First-principles data

crystal  space group  method  modulus of rigidity [GPa]  tensile modulus [GPa]  Poisson coefficient  crystal density [g/cc]  bulk modulus (K) [GPa]  A^U  observed
Ni2B  Fddd  r2SCAN  107  285  0.33  8.31  277  0.07  Ni2B (I4/mcm): density = 7.9 g/cm³ (298 K), bulk modulus = 236.8 GPa (powder, high-pressure X-ray diffraction)
CoInGa2  Cmcm  r2SCAN  45.6  119  0.30  8.14  101  2.5  -
Hf4SiC2Sb  P-6m2  r2SCAN  81.6  209  0.28  11.3  160  0.60  -
Lu2Pd2In  P4/mbm  r2SCAN  37.5  100  0.33  10.8  100  0.33  -
SrLa2Se4  I-42d  r2SCAN+rVV10  34.2  86.6  0.27  5.97  61.6  0.24  -
La6Al3S14  P3  r2SCAN  27.2  71.2  0.31  4.19  60.9  0.30  -
Pt2CuIn  I4/mmm  r2SCAN  60.0  163  0.36  15.3  191  0.58  -
Ba2CuAs2  C2/m  r2SCAN+rVV10  30.7  76.5  0.24  5.84  49.8  0.24  -
Y3Fe7Al2  R-3m  r2SCAN  63.5  155  0.22  6.06  94.1  0.06  -
La2HfO5  C2/c  r2SCAN  63.4  166  0.31  7.31  145  0.61  -
Ag3CuSe2  I4_132  r2SCAN  13.2  36.2  0.38  7.37  49.2  0.02  Ag1.5Cu0.5Se (alloy, fcc, Fm-3m): density = 7.95 g/cm³ (523 K, X-ray diffraction)
Sr2HfTiO6  Fm-3m  r2SCAN  110  275  0.25  6.41  182  0.09  -
LaSc4In5  P4/mmm  r2SCAN  23.2  62.4  0.34  6.20  65.9  13  -
Sc2ZrGa4  Immm  r2SCAN  56.7  141  0.25  5.77  88.9  1.5  -
CaCu8As4  I4/m  r2SCAN  23.7  65.0  0.37  6.97  85.7  1.9  -
CrAu3  Pm-3m  r2SCAN  26.7  75.3  0.41  15.6  138  0.47  -
La6In5Sb  Immm  r2SCAN  22.0  57.6  0.31  6.90  49.0  1.4  -
Cu3Ag  C2/m  r2SCAN  37.2  103  0.38  9.57  139  2.4  -
Y4RuCd  F-43m  r2SCAN  25.9  68.0  0.31  5.98  60.9  0.00  -
ZnBeS2  Cm  r2SCAN  47.5  120  0.27  3.39  86.2  0.17  -
Co7Ni5  Pmm2  r2SCAN  92.0  242  0.32  9.19  218  2.0  -
ordered Ba0.5Ca1.5Mg  P4/mmm  r2SCAN  12.0  29.5  0.23  2.19  18.5  0.52  -
Mg2IrAg2  I4/mmm  r2SCAN  46.2  120  0.30  9.22  98.7  1.2  -
Na2Cu3Ge4O12  P-1  r2SCAN  37.1  93.3  0.26  4.65  51.8  1.9  -